First-principles data

Q: What does TPSS give for MgCd2Zn2O5 in C2 (remark: doubtful: it includes the strain energy of another functional's geometry)?
A: The relative energy vs. I-4m2 ordering is -1.931 meV atom⁻¹.

Q: What does PET-OMat-S (machine-learned potential) give for Ga2Al2N3P in Cm?
A: The G_VRH is 75.53 GPa, the Hill Young's modulus E_H is 190.0 GPa, the ν_H is 0.258, the empirical-model Hv is 11.40 GPa, the aggregate compressional wave velocity V_P is 7.473 km/s and the polycrystalline transverse sound velocity is 4.268 km/s.

Task: estimate the r2SCAN result for TiMoCN in R3m (at 9 GPa).
Answer: a-axis lattice constant 3.007 Å, cell parameter along the c axis 14.96 Å, volumetric mass density 7.223 g/cc, ⟨d_NN⟩ 2.105 Å, shortest C–neighbor distance in the first coordination shell 2.089 Å and longest C bond length in the first coordination shell 2.111 Å

Experimentally, LiGaS2 (Pna21) has a band gap of 3.93 eV (300 K, optical absorption).
Q: What does HSE06 give for LiGaS2 in Fdd2?
A: The calculated band gap is 4.16 eV.